First-principles data

Formula & Space group & System & measured & Theory & Result \\
\hline
trigonal TlSiS₃ & P3̄1m & - & - & HSE06+D3 & density ρ 4.752 g cm⁻³; average nearest-neighbor distance ⟨d_NN⟩ 2.246 Å; unit-cell edge length a 6.295 Å; lattice parameter c 6.693 Å; mean bond length between the Tl site and its 6 nearest neighbours 2.740 Å \\
monoclinic SrAu₂Sn₂ & P2₁/m & - & - & DFT (r2SCAN) & density ρ 9.486 g cm⁻³; average nearest-neighbor distance ⟨d_NN⟩ 2.864 Å; unit-cell edge length a 4.794 Å; unit-cell edge length b 4.657 Å; lattice parameter c 11.28 Å; lattice parameter β (conventional cell) 92.00 deg \\
Cu2HgBr2I2 & P1 & - & - & hybrid DFT (HSE06) & density ρ 5.526 g cm⁻³; average nearest-neighbor distance ⟨d_NN⟩ 2.561 Å; unit-cell edge length a 6.008 Å; unit-cell edge length b 6.130 Å; lattice parameter c 7.317 Å; mean bond length between the Cu site and its 4 nearest neighbours 2.562 Å \\
Y2Ge2O7 & P21/m & - & - & DFT (r2SCAN) & density ρ 4.792 g cm⁻³; average nearest-neighbor distance ⟨d_NN⟩ 1.825 Å; unit-cell edge length a 5.246 Å; unit-cell edge length b 8.127 Å; lattice parameter c 7.522 Å; lattice parameter β (conventional cell) 109.9 deg \\
NaCl-type RaS & - & - & density 6.03 g/cm³, a = 6.575 Å & DFT (r2SCAN) & density ρ 5.902 g cm⁻³; average nearest-neighbor distance ⟨d_NN⟩ 3.311 Å; unit-cell edge length a 6.622 Å; mean bond length between the S site and its 6 nearest neighbours 3.311 Å \\
Na2AcYTe3S & Pm & - & - & DFT (r2SCAN) & density ρ 4.912 g cm⁻³; average nearest-neighbor distance ⟨d_NN⟩ 3.015 Å; unit-cell edge length a 7.794 Å; unit-cell edge length b 4.496 Å; lattice parameter c 7.809 Å; lattice parameter β (conventional cell) 106.3 deg \\
InGa2AlSb4 & Pmm2 & - & - & DFT (r2SCAN) & density ρ 5.228 g cm⁻³; average nearest-neighbor distance ⟨d_NN⟩ 2.689 Å; unit-cell edge length a 4.416 Å; unit-cell edge length b 4.420 Å; lattice parameter c 12.50 Å; mean bond length between the Sb site and its 4 nearest neighbours 2.707 Å \\
ZrGaIn2 & I4/mmm & - & - & DFT (r2SCAN) & density ρ 7.862 g cm⁻³; average nearest-neighbor distance ⟨d_NN⟩ 2.904 Å; unit-cell edge length a 4.107 Å; lattice parameter c 9.782 Å; mean bond length between the In site and its 12 nearest neighbours 3.097 Å \\
monoclinic ordered GeS₀.₇₅Te₀.₂₅ & C2/m & - & - & DFT (r2SCAN) & density ρ 4.953 g cm⁻³; average nearest-neighbor distance ⟨d_NN⟩ 2.641 Å; unit-cell edge length a 13.18 Å; unit-cell edge length b 3.922 Å; lattice parameter c 6.744 Å; lattice parameter β (conventional cell) 98.48 deg \\
tetragonal LaMnCoP₂ & I4̄m2 & - & - & DFT-PBEsol & density ρ 6.770 g cm⁻³; average nearest-neighbor distance ⟨d_NN⟩ 2.376 Å; unit-cell edge length a 3.787 Å; lattice parameter c 10.77 Å; mean bond length between the La site and its 22 nearest neighbours 3.362 Å \\
monoclinic ZnCdHg₃STe₄ & Cm & - & - & DFT (r2SCAN) & density ρ 6.880 g cm⁻³; average nearest-neighbor distance ⟨d_NN⟩ 2.652 Å; unit-cell edge length a 23.27 Å; unit-cell edge length b 4.488 Å; lattice parameter c 6.346 Å; lattice parameter β (conventional cell) 105.7 deg \\
tetragonal HfAu₃ & I4/mmm & - & - & DFT (r2SCAN) & density ρ 17.71 g cm⁻³; average nearest-neighbor distance ⟨d_NN⟩ 2.898 Å; unit-cell edge length a 4.320 Å; lattice parameter c 7.730 Å; mean bond length between the Hf site and its 12 nearest neighbours 2.951 Å \\
monoclinic Ti₃NbCo₄Ni₂Al₂ & Cm & - & - & DFT (r2SCAN) & density ρ 6.932 g cm⁻³; average nearest-neighbor distance ⟨d_NN⟩ 2.486 Å; unit-cell edge length a 8.330 Å; unit-cell edge length b 5.742 Å; lattice parameter c 6.793 Å; lattice parameter β (conventional cell) 108.4 deg \\
monoclinic Ra₂SrWO₆ & C2/m & - & - & DFT (r2SCAN) & density ρ 8.300 g cm⁻³; average nearest-neighbor distance ⟨d_NN⟩ 2.163 Å; unit-cell edge length a 10.63 Å; unit-cell edge length b 6.128 Å; lattice parameter c 6.174 Å; lattice parameter β (conventional cell) 125.4 deg \\
rhombohedral CoSnF₆ & R3̄ & - & a = 5.21 Å (powder, uncertain last digit) & hybrid DFT (HSE06) & density ρ 4.151 g cm⁻³; average nearest-neighbor distance ⟨d_NN⟩ 1.979 Å; unit-cell edge length a 5.418 Å; lattice parameter c 13.77 Å; mean bond length between the Co site and its 4 nearest neighbours 2.043 Å \\
tetragonal LuScCu₄O₈ & I4̄ & - & - & DFT (r2SCAN) & density ρ 7.024 g cm⁻³; average nearest-neighbor distance ⟨d_NN⟩ 1.921 Å; unit-cell edge length a 5.497 Å; lattice parameter c 9.421 Å; mean Sc–neighbor distance (8 nearest neighbors) 2.257 Å; mean Lu–neighbor distance (8 nearest neighbors) 2.324 Å \\
cubic Cd₇Sn & Fm3̄m & - & - & DFT (r2SCAN) & density ρ 8.351 g cm⁻³; average nearest-neighbor distance ⟨d_NN⟩ 3.169 Å; unit-cell edge length a 8.964 Å; mean bond length between the Cd site and its 12 nearest neighbours 3.169 Å \\
tetragonal Mg₃Pt₂Ag & P4/mmm & - & - & DFT (r2SCAN) & density ρ 9.678 g cm⁻³; average nearest-neighbor distance ⟨d_NN⟩ 2.745 Å; unit-cell edge length a 3.033 Å; lattice parameter c 10.65 Å; mean bond length between the Pt site and its 14 nearest neighbours 2.924 Å \\
CaScCu2Sn2 & P-3m1 & - & - & DFT (r2SCAN) & density ρ 5.879 g cm⁻³; average nearest-neighbor distance ⟨d_NN⟩ 2.766 Å; unit-cell edge length a 4.473 Å; lattice parameter c 7.329 Å; mean bond length between the Sn site and its 3 nearest neighbours 2.604 Å \\
orthorhombic Ni₃Zn₂Al & Cmmm & - & - & DFT (r2SCAN) & density ρ 7.948 g cm⁻³; average nearest-neighbor distance ⟨d_NN⟩ 2.480 Å; unit-cell edge length a 3.807 Å; unit-cell edge length b 11.40 Å; lattice parameter c 3.212 Å; mean bond length between the Ni site and its 8 nearest neighbours 2.490 Å \\
trigonal Y₃Sc₂AlN₆ & P3m1 & - & - & DFT-PBEsol & density ρ 5.285 g cm⁻³; average nearest-neighbor distance ⟨d_NN⟩ 2.289 Å; unit-cell edge length a 3.267 Å; lattice parameter c 15.89 Å; mean bond length between the Al site and its 6 nearest neighbours 2.189 Å \\
hexagonal AuPd & P6̄m2 & - & - & DFT (r2SCAN) & density ρ 15.46 g cm⁻³; average nearest-neighbor distance ⟨d_NN⟩ 2.832 Å; unit-cell edge length a 2.832 Å; lattice parameter c 4.692 Å; mean bond length between the Au site and its 12 nearest neighbours 2.846 Å \\
monoclinic YSc₂AlN₄ & Pm & - & - & DFT (r2SCAN) & density ρ 3.974 g cm⁻³; average nearest-neighbor distance ⟨d_NN⟩ 2.028 Å; unit-cell edge length a 4.805 Å; unit-cell edge length b 3.557 Å; lattice parameter c 6.400 Å; lattice parameter β (conventional cell) 90.15 deg \\
CaCu4In & F-43m & +0.75% uniaxial strain along [001] & - & DFT (r2SCAN) & density ρ 7.304 g cm⁻³; average nearest-neighbor distance ⟨d_NN⟩ 2.668 Å; minimum distance from Cu to its nearest neighbors 2.514 Å; d_max from Cu to its first coordination shell 2.560 Å; average lateral strain -0.243 % \\